First-principles data

According to PBE, a (1 0 0)-oriented surface of ZrTiSi2 in Pmn2_1, orthorhombic (7.5 Å film) has an E_vac − EF of 3.72 eV.

At the PBEsol level, a (10-10)-oriented surface of HfRe2 in P6_3/mmc, hexagonal (4.5 Å film) shows an E_vac − EF of 4.19 eV.

At the vdW-DF2 level, a (1 0 0)-oriented surface of Cu2Sb-type MnAlGe (9.7 Å film) shows an E_vac − EF of 4.49 eV.

According to PBEsol, a (001) surface slab of BaPtSi (about 10 Å thick (on the ordered crystal's own axes), with Ag for the outermost Pt) has an E_vac − EF of 2.99 eV.

According to PBE, a (1 1 0)-oriented surface of TiRuNiGa in P4mm, tetragonal (4.3 Å film) has an E_vac − EF of 4.54 eV.

According to RPBE, a (1 0 0)-oriented surface of MoAs2 in I4/mmm, tetragonal (6.7 Å film) has an E_vac − EF of 4.31 eV.

At the rSCAN level, the (010) surface of PtGe2 in Pnnm (6.3 Å film) shows an E_vac − EF of 4.78 eV.

At the PBE+D3 level, a (1 0 0)-oriented surface of ε-Ag3Sn (9.6 Å film) shows an E_vac − EF of 4.42 eV.

According to PBE, a (0 1 0)-oriented surface of RhSi in P2_1/c, monoclinic (9.2 Å film) has an E_vac − EF of 4.55 eV.

At the r2SCAN level, a (1 0 1)-oriented surface of InTe in I4/mcm, tetragonal (10.8 Å film) shows an E_vac − EF of 4.24 eV.

At the r2SCAN level, a (0 1 0)-oriented surface of PtPdGeSi in Pmc2_1, orthorhombic (12.3 Å film) shows an E_vac − EF of 4.73 eV.

According to r2SCAN, a (11-20)-oriented surface of MnFeNi in P3m1, trigonal (4.9 Å film) (remark: doubtful) has an E_vac − EF of 4.50 eV.

According to PBEsol, a (110) surface slab of LaCd (about 11 Å thick, with Hg for the outermost Cd) has an E_vac − EF of 3.00 eV.

According to PBE, the (11-20) surface of VN in P63mc (4.5 Å film) has an E_vac − EF of 3.75 eV. In the lab, VN (Fm-3m) shows a work function of 3.56 eV.

At the PBEsol+U level, a (11-20)-oriented surface of delafossite PdCoO2 (8.6 Å film) shows an E_vac − EF of 4.90 eV. Experimentally, PdCoO2 (R-3m) has a work function of 7.8 eV (single crystal, (0001) face, scanning tunnelling microscopy).

At the LDA level, an atomically thin sheet of CuSb2GaSe5 in P3m1, trigonal (2 layers) (remark: doubtful) shows an E_vac − EF of 4.85 eV.

At the PBEsol level, a (001) film of Cu (about 14 Å thick, with Ru for the outermost Cu) shows an E_vac − EF of 5.36 eV.

According to PBE+D3(BJ), an atomically thin sheet of ZrTaSnS6 in Cm, monoclinic (1 layer) has an E_vac − EF of 5.54 eV.

According to vdW-DF-cx, an atomically thin sheet of HfSeTe in P3m1, trigonal (1 layer) has an E_vac − EF of 4.88 eV.

At the PBEsol level, the (001) surface of Pd4Se in P-421c (5.6 Å film) shows an E_vac − EF of 4.95 eV.

At the optB88-vdW level, a (1 1 0)-oriented surface of TaNbC2 in P4/mmm, tetragonal (4.5 Å film) shows an E_vac − EF of 3.76 eV.

At the PBEsol level, a (11-20)-oriented surface of MnTiAsSb in P3m1, trigonal (3.7 Å film) shows an E_vac − EF of 5.04 eV.

At the r²SCAN+D3(BJ) level, a (11-20) surface slab of In2PAs (about 10 Å thick ({110} on the underlying cubic axes), with Sb for the outermost In) shows an E_vac − EF of 4.79 eV.

At the vdW-DF-cx level, a (1 1 0)-oriented surface of NiRu in P4/mmm, tetragonal (9.0 Å film) shows an E_vac − EF of 5.03 eV.

At the r2SCAN level, a (10-10)-oriented surface of beta-Pd2As (5.8 Å film) shows an E_vac − EF of 4.70 eV.

At the PBEsol level, the (100) surface of PdNiGaAs in Pmn21 (5.2 Å film) shows an E_vac − EF of 4.60 eV.

At the BLYP level, a (11-20)-oriented surface of LiNiOS in P3m1, trigonal (7.5 Å film) shows an E_vac − EF of 3.40 eV.

At the BLYP level, a (10-10)-oriented surface of CoAg in R-3m, rhombohedral (5.4 Å film) shows an E_vac − EF of 4.03 eV.

At the r2SCAN level, a (100) surface slab of AgIn (about 7 Å thick (on the ordered crystal's own axes)) shows an E_vac − EF of 4.24 eV.

According to PBEsol, a (0 0 1)-oriented surface of tetragonal CsO2 (17.9 Å film) has an E_vac − EF of 4.17 eV.

At the PBE level, a (1 0 0)-oriented surface of Na3WMo2O6 in C2/m, monoclinic (10.1 Å film) shows an E_vac − EF of 3.13 eV.

According to AM05, a (1 0 0)-oriented surface of CuZnAl4 in I422, tetragonal (12.4 Å film) has an E_vac − EF of 4.11 eV.